First-principles data

CaMg<sub>8</sub>Ga<sub>4</sub> (I4/mmm)
functional: r2SCAN+rVV10
particle elongation (Gibbs–Wulff construction): 1
particle flatness (Wulff model): 1.054
Wulff area ratio A<sub>hkl</sub>/A<sub>total</sub> for the dominant form: 25 %
area-averaged γ of the equilibrium crystal shape (ECS): 0.86 J m⁻²
E<sub>f</sub> of a 5 nm nanoparticle: -0.031 eV atom⁻¹
sphericity of the equilibrium crystal shape: 0.97

Pd3Ag2S (P4132)
functional: DFT-r2SCAN
total magnetic moment per atom: 0.00 μ_B/atom

LaCuSbO (P4/nmm)
functional: DFT-r2SCAN
crystallographic density D<sub>x</sub>: 6.87 g/cm^3
decomposition energy (negative if stable): 17 meV per atom
E<sub>coh</sub> per atom: 5.14 eV atom⁻¹
DOS at the Fermi level: 0.34 per eV per atom

ScPd<sub>3</sub>Zn<sub>2</sub> (Cmmm)
functional: DFT-r2SCAN
calculated band-gap energy: 0.00 eV

C36 MgNi<sub>2</sub> (P6<sub>3</sub>/mmc)
functional: DFT-r2SCAN
average volume per atom: 12.8 Å³ per atom
lab value: volume 13.29 Å³/atom (diffraction)

SrHf<sub>4</sub>N<sub>6</sub> (Cmcm)
functional: DFT-r2SCAN
average volume per atom: 13.0 Å³ per atom

anti-Ruddlesden–Popper Ca<sub>4</sub>Bi<sub>2</sub>O
functional: r2SCAN+rVV10
m<sub>e</sub>*: 0.26 m₀

Li<sub>2</sub>Ag<sub>4</sub>In<sub>3</sub> (C2/m), (110) surface plane
functional: DFT-r2SCAN
electron work function: 3.96 eV

Ag<sub>2</sub>InAlTe<sub>4</sub> (I-4)
functional: DFT-r2SCAN
average volume per atom: 32.4 Å³ per atom

KSb2Se4 (P-1)
functional: DFT-HSE06
calculated band-gap energy: 1.63 eV

Fe<sub>2</sub>Co<sub>2</sub>Al<sub>7</sub> (R-3m)
functional: DFT-r2SCAN
average volume per atom: 14.9 Å³ per atom

chalcopyrite cadmium germanium phosphide
functional: DD-RSH-CAM with spin-orbit coupling
calculated band-gap energy: 1.70 eV
lab value: band gap 1.8 eV

NaPb<sub>4</sub>Se<sub>5</sub> (Immm), (105) surface plane
functional: DFT-r2SCAN
r2SCAN-calculated energy of nondissociative adsorption of CO<sub>2</sub>: -0.24 eV

Ba<sub>2</sub>MgAsP (Cmc2<sub>1</sub>)
functional: DFT-r2SCAN
bulk elastic modulus: 39 GPa

Ti5As3 (Pnma)
functional: DFT-r2SCAN
total magnetic moment per atom: 0.00 μ_B/atom

Sc2CoAgSn2 (P21/m)
functional: r2SCAN+rVV10
average volume per atom: 19.6 Å³ per atom

silica (SiO<sub>2</sub>) (Cm), B<sub>Si</sub>
functional: r2SCAN, against HSE06's band edges
acceptor transition level relative to the valence band maximum: 3.61 eV
ionization energy of the deepest defect level, measured from the nearer band edge: 3.61 eV
defect-related photoluminescence (PL) peak energy: 1.42 eV
classical energy barrier to non-radiative capture at the defect: 0.21 eV

Y<sub>2</sub>PI<sub>2</sub> (R-3m)
functional: r2SCAN+rVV10
crystallographic density D<sub>x</sub>: 5.04 g/cm^3
decomposition energy (negative if stable): -98 meV per atom
E<sub>coh</sub> per atom: 4.80 eV atom⁻¹
DOS at the Fermi level: 0.28 per eV per atom

Ti<sub>4</sub>Al (Imma), (100) surface plane
functional: DFT-PBEsol
electron work function: 4.29 eV

Cr3Si-type Nb<sub>3</sub>Si, dilute Pd impurity
functional: DFT-r2SCAN
palladium heat of solution: -1.15 eV
Pd solution enthalpy at saturation: -0.16 eV
ΔV per Pd atom: 3.6 Å³

In<sub>4</sub>Sb<sub>2</sub>Se<sub>9</sub> (P2<sub>1</sub>/m)
functional: r2SCAN+rVV10
average volume per atom: 27.1 Å³ per atom

Co3Al (Fm-3m), (110) surface
functional: DFT-r2SCAN
γ<sub>surf</sub>: 2.18 J m⁻²

AgH<sub>7</sub>C<sub>5</sub>O<sub>2</sub> (P2<sub>1</sub>/c)
functional: r2SCAN+rVV10
modulus of elasticity in shear: 8 GPa
E-modulus: 20 GPa

Ag<sub>2</sub>Ga<sub>2</sub>SeS<sub>3</sub> (C2), Ti<sub>Ga</sub>
functional: r2SCAN, against HSE06's band edges
donor level below the CBM: 0.78 eV
ionization energy of the deepest defect level, measured from the nearer band edge: 0.78 eV